Compound, Space group, System, experiment, Functional, Remark, Result
tetragonal CaAgAs, I4_1md, -, CaAgAs (P-62m): volume = 21.32 Å³/atom (diffraction), WC, -, cell volume per atom 23 Å3/atom
BiO2, C2/c, +3% biaxial strain in the (100) plane, "BiO2 (C2/c): a = 12.367, b = 5.118, c = 5.567 Å (powder diffraction, on the paper's own axes)", DFT-HSE06, -, lattice constant a 12.28 Å; b 5.273 Å; cell length c 5.867 Å; density 8.631 g cm⁻³; mean nearest-neighbour (NN) spacing 2.106 Å; minimum first-shell distance around Bi 2.083 Å
Rb2KCu3P2, R-3m, -, -, DFT-HSE06, -, threshold energy for strong absorption (10 per micrometer) 2.784 eV; 589 nm reflectivity 21.01 %; optical constant n at 589 nm 2.693; imaginary refractive index (589 nm) 0.003; optical constant n at 193 nm 1.243; imaginary refractive index (193 nm) 1.218
C7H7ClO4, P-1, at 0.5 GPa, -, PET-MAD-S 1.6+D3(BJ) (machine-learned potential), without LO-TO splitting, highest phonon wavenumber at q = 0 (without LO–TO splitting) 3600 cm-1
tetragonal Ba2Fe2O5, P4/mmm, -, -, DFT-HSE06, not the ground state, magnetic moment 1.1 μB per atom
orthorhombic Y3Cu4As4, Immm, -, -, HSEsol, -, computed bandgap 0.0 eV
rhombohedral InGaAl3Sb5, R3m, "R3m ordered phase, 7% dissimilar pairs", -, PET-MAD-S 1.6 (machine-learned potential), -, cell volume per atom 30 Å3/atom
tetragonal BeHg4Se5, I-4, -1.6% equibiaxial strain in (100), -, PET-OMat-S (machine-learned potential), -, cell volume per atom 27 Å3/atom
tetragonal Ba2FeNbO6, P4/mmm, initial symmetry P4/mmm, -, DFT-PBEsol, -, cell volume per atom 13 Å3/atom
Ag3TlGa2S6, I-4, on the lattice of Ag3TlGa2Se6, -, HSEsol, -, computed minimum direct band gap 1.191 eV
anti-CdI2-type Ti2O, P-3m1, [0001]–[1-100] shear strain: +6.75%, -, LDA (VWN), -, computed bandgap 0.0 eV
trigonal NbPt4Se8Te2, P3m1, P = 0.5 GPa, -, r2SCAN+D3(BJ), -, relative volume change -1.614 %